First-principles data

r2SCAN gives tetragonal ordered Zn<sub>0.5</sub>Cd<sub>0.5</sub>S (P4/nmm) (periodic 2/2 multilayer) a volume per atom of 18.4 Å³ per atom.

HSE06 gives Zr4In2AlGa (Cmmm) (1 + 1 superlattice) a density of states N(E) averaged over approximately E<sub>F</sub> ± 0.4 eV of 0.523 states/eV per atom.

HSE06 predicts that trigonal InAl<sub>2</sub>NP<sub>2</sub> (P3m1) has a median energy of optical transitions of 5.768 eV.

HSE06 predicts that rhombohedral NaTmSe<sub>2</sub> (R-3m) has a net magnetization of 0.50 μ_B/atom.

PET-OMat-S (machine-learned potential) predicts that Zr6PtPd (Pm-3) has a volume per atom of 20.5 Å³ per atom.

PBEsol predicts that tetragonal UBiTe (P4/nmm) has a net magnetization of 0.90 μ_B/atom. When it is measured, the saturation moment per atom is 0.7333 μB (single crystal, along c, 2 K, VSM magnetisation against field).

r2SCAN gives hexagonal Ti<sub>2</sub>SnP (P6<sub>3</sub>/mmc) an enthalpy of formation of -0.86 eV per atom.

r2SCAN gives tetragonal NiZn<sub>3</sub> (I4/mmm) a volume per atom of 12.6 Å³ per atom.

vdW-DF2 predicts that tetragonal LiLa<sub>2</sub>AuO<sub>2</sub>S<sub>2</sub> (P-4m2) has a volume per atom of 19.8 Å³ per atom.

vdW-DF-cx predicts that tetragonal AuIn<sub>2</sub> (I4/mcm) has a density of states N(E) averaged over approximately E<sub>F</sub> ± 0.4 eV of 0.368 states/eV per atom.

rMS-RPBEl gives Ti4CO2N (P4/mmm) (1 + 1 superlattice) a volume per atom of 9.9 Å³ per atom.

PBEsol predicts that monoclinic Sc<sub>3</sub>Zr (P2<sub>1</sub>/m) has an enthalpy of formation of -0.01 eV per atom.